Simulation summary

crystal, symmetry, case, functional, remark, result, measured
HfSc2PdCu2Zn3, "Amm2, orthorhombic", +0.75% (001) biaxial strain, DFT-PBEsol, -, density of states N(E) averaged over approximately E_F ± 0.2 eV 0.751 states/eV per atom; energy difference ΔE with respect to the unstrained lattice 0.901 meV atom⁻¹; mean biaxial stress (tension positive) 1.123 GPa, -
YbCo2Ga2, "I4/mmm, tetragonal", -2% (001) biaxial strain, MN12-SX, -, density of states N(E) averaged over approximately E_F ± 0.2 eV 0.524 states/eV per atom, -
SrZn5Bi4, "P-3m1, trigonal", -, vdW-DF-cx, -, density of states N(E) averaged over approximately E_F ± 0.2 eV 0.240 states/eV per atom, -
GeIn2Te4, R-3m, -, optB88-vdW, -, density of states N(E) averaged over approximately E_F ± 0.2 eV 0.238 states/eV per atom, -
Hf2O3, C2/m, +1.5% uniaxial strain along [010], DFT (r2SCAN), -, density of states N(E) averaged over approximately E_F ± 0.2 eV 0.342 states/eV per atom; energy difference ΔE with respect to the unstrained lattice 1.487 meV atom⁻¹; uniaxial stress σ (positive in tension) 2.319 GPa, -
TiCuAl, Imma, -, DFT (r2SCAN), -, density of states N(E) averaged over approximately E_F ± 0.2 eV 0.481 states/eV per atom; spin polarisation in the vicinity of the Fermi level 8.37 %; largest atomic spin magnetic moment 1.073 Bohr magnetons, -
CrAu4, "I4/m, tetragonal", -, DFT (r2SCAN), -, density of states N(E) averaged over approximately E_F ± 0.2 eV 0.393 states/eV per atom; spin polarisation in the vicinity of the Fermi level 21.40 %; largest atomic spin magnetic moment 3.506 Bohr magnetons, "ordered moment = 3.2 μB (Au4X structure, for Cr, literature magnetic measurement)"
Co2CuAl3, "P4/mmm, tetragonal", -, DFT-PBEsol, -, density of states N(E) averaged over approximately E_F ± 0.2 eV 0.411 states/eV per atom, -
CaAgPb2, "P4/nmm, tetragonal", -, WC, doubtful, density of states N(E) averaged over approximately E_F ± 0.2 eV 0.544 states/eV per atom, -
TiTaAl, "P63/mmc, hexagonal", -, rSCAN, -, density of states N(E) averaged over approximately E_F ± 0.2 eV 0.369 states/eV per atom, -
Mo2VTe6, "C2/m, monoclinic", -, rev-vdW-DF2, -, density of states N(E) averaged over approximately E_F ± 0.2 eV 0.609 states/eV per atom; spin polarisation in the vicinity of the Fermi level 25.65 %; largest atomic spin magnetic moment 1.443 Bohr magnetons, -
MgY2, "I4/mmm, tetragonal", -, DFT-PBEsol, -, density of states N(E) averaged over approximately E_F ± 0.2 eV 1.446 states/eV per atom; Fermi-surface average of v_F 1.941 10⁵ m/s, -
MnPt2Ga, "Fm-3m, cubic", -, LDA+SOC, -, density of states N(E) averaged over approximately E_F ± 0.2 eV 0.579 states/eV per atom; largest atomic spin magnetic moment 3.562 Bohr magnetons; largest magnitude of the atomic orbital moment μ_L 0.033 Bohr magnetons, -
Au4Al5, P-1, -, DFT (r2SCAN), -, density of states N(E) averaged over approximately E_F ± 0.2 eV 0.250 states/eV per atom, -
V5MnSi2, "P-4m2, tetragonal", uniaxial strain ε = +1.5% along [001], DFT (r2SCAN), -, density of states N(E) averaged over approximately E_F ± 0.2 eV 0.614 states/eV per atom; energy difference ΔE with respect to the unstrained lattice 3.510 meV atom⁻¹; uniaxial stress σ (positive in tension) 6.094 GPa, -
Fe3As, "Pm-3n, cubic", -, DFT-PBEsol, -, density of states N(E) averaged over approximately E_F ± 0.2 eV 0.671 states/eV per atom; spin polarisation in the vicinity of the Fermi level -32.46 %; Voigt–Reuss–Hill shear modulus 86.20 GPa; VRH-averaged elastic modulus E 224.9 GPa; largest atomic spin magnetic moment 2.252 Bohr magnetons; structural energy difference relative to the Pm-3m form -77.51 meV atom⁻¹, -